{"formula": "germanium dioxide", "sg": "#194", "xc": "PBEsol", "ΔEf [eV atom⁻¹]": -1.6, "measured": "GeO2 (phase not stated): formation enthalpy -580 kJ/mol (298 K)"}
{"formula": "ordered Sn₀.₅Ge₀.₅N", "sg": "#122", "xc": "AM05", "ΔEf [eV atom⁻¹]": 0.2}
{"formula": "YNiCu", "sg": "#74", "xc": "MACE-MPA-0 (machine-learned potential)", "softest optical mode frequency at q = 0 (negative if unstable) [1/cm]": 78.99}
{"formula": "4H-silicon carbide", "sg": "#186", "case": "(0001) in-plane biaxial strain of +0.8%", "xc": "HSE06@PBE", "calculated bandgap [eV]": 3.2, "measured": "unstrained SiC (4H, P63mc): band gap 3.26 eV (below 5 K)"}
{"formula": "MnFeCo₂", "sg": "#99", "case": "under uniaxial strain of +1% in the [100] direction, other dimensions fixed", "xc": "PET-OMat-S (machine-learned potential)", "E(ε) − E(0) [meV atom⁻¹]": 0.681, "uniaxial tensile stress (negative in compression) [GPa]": 1.791}
{"formula": "CaPbC₂O₆", "sg": "#148", "xc": "PBEsol", "softest optical mode frequency at q = 0 (negative if unstable) [1/cm]": 45.37}
{"formula": "PbAu₂ZrSe₄", "sg": "#44", "xc": "PBE", "volume [A^3/atom]": 27}
{"formula": "TiNbVN₃", "sg": "#44", "case": "(100) in-plane biaxial strain of +3%", "xc": "LDA", "volume [A^3/atom]": 10}
{"formula": "BaNi₃Mn₄O₁₂", "sg": "#148", "xc": "PBE+U", "lattice parameter a [Å]": 10.56, "lattice constant c [Å]": 6.573}
{"formula": "Na₂LiGa₃S₃Se₃", "sg": "#159", "xc": "WC", "CBM effective mass [mₑ]": 0.42}
{"formula": "Ga₂Al₂SiO₈", "sg": "#8", "case": "(001) in-plane biaxial strain of -0.75%", "xc": "PBEsol", "CBM effective mass [mₑ]": 0.37}
{"formula": "HfWO₄", "sg": "#14", "case": "-1% [010] uniaxial strain", "xc": "LDA", "lattice parameter a [Å]": 5.686, "b-axis length [Å]": 4.758, "lattice constant c [Å]": 5.728, "volumetric mass density [g/cm3]": 10.21, "average nearest-neighbor distance [Å]": 1.995, "minimum distance from Hf to its nearest neighbors [Å]": 2.033}
{"formula": "ordered GaAs₀.₇₅Sb₀.₂₅", "sg": "#8", "xc": "PBE", "ΔEf [eV atom⁻¹]": -0.3}
{"formula": "antiperovskite Ca₃SnO", "sg": "#221", "xc": "HSE06", "calculated bandgap [eV]": 0.4}
{"formula": "B2 ScRu", "sg": "Pm-3m", "case": "-2.4% uniaxial strain along [001]", "xc": "PBE", "near-Fermi-level density of states (DOS, window half-width ≈ 0.2 eV) [states/eV per atom]": 0.944, "avg. Fermi velocity vF [10⁵ m/s]": 5.003, "E(ε) − E(0) [meV atom⁻¹]": 6.179, "uniaxial tensile stress (negative in compression) [GPa]": -4.991}
{"formula": "Ag₂Cu₂Al", "sg": "#107", "case": "(001) in-plane biaxial strain of -2.4%, no out-of-plane cell relaxation", "xc": "PBEsol", "average nearest-neighbor distance [Å]": 2.530, "minimum distance from Ag to its nearest neighbors [Å]": 2.615, "distance from Ag to its farthest first-shell neighbor [Å]": 3.093}
{"formula": "Ge₅Si₂C", "sg": "#156", "case": "+1.5% [112̄0] uniaxial strain", "xc": "PBEsol", "volume [A^3/atom]": 20}
{"formula": "NiSnNb₂O₈", "sg": "#12", "case": "(001) in-plane biaxial strain of -1%", "xc": "PBE", "remark": "doubtful", "CBM effective mass [mₑ]": 5.49}
{"formula": "GeMoCSn", "sg": "#160", "xc": "rev-vdW-DF2", "near-Fermi-level density of states (DOS, window half-width ≈ 0.2 eV) [states/eV per atom]": 0.905, "avg. Fermi velocity vF [10⁵ m/s]": 3.838}
{"formula": "Ga₃P₂As", "sg": "#44", "xc": "GFN1-xTB (tight binding)", "arithmetic mean of the Voigt and Reuss shear moduli [GPa]": 35.71, "modulus of elasticity (Hill average) [GPa]": 90.51, "Poisson's ratio (Voigt–Reuss–Hill average)": 0.267, "calculated Vickers hardness (empirical relation) [GPa]": 5.392, "longitudinal acoustic velocity (polycrystalline average) [km/s]": 5.188, "vt (polycrystal) [km/s]": 2.923}
{"formula": "α-Sr₂VO₄", "case": "(110) in-plane biaxial strain of +1.5%", "xc": "r²SCAN", "volume [A^3/atom]": 13, "measured": "unstrained Sr2VO4 (I4/mmm): volume 13.22 Å³/atom (diffraction)"}
{"formula": "Ga₂Al₂GeO₈", "sg": "#12", "case": "pressurized to 6 GPa", "xc": "PBEsol", "distance from Ge to its farthest first-shell neighbor [Å]": 1.938, "volume strain εV [%]": -3.649}
{"formula": "ordered Sn₀.₂₅Si₀.₇₅C", "sg": "#38", "case": "-0.8% [100] uniaxial strain", "xc": "SevenNet-l3i5 (machine-learned potential)", "volume [A^3/atom]": 12}
{"formula": "La₂YAl₃O₉", "sg": "#65", "case": "(001) in-plane biaxial strain of +2.4%, no out-of-plane cell relaxation", "xc": "optB88-vdW", "CBM effective mass [mₑ]": 0.54}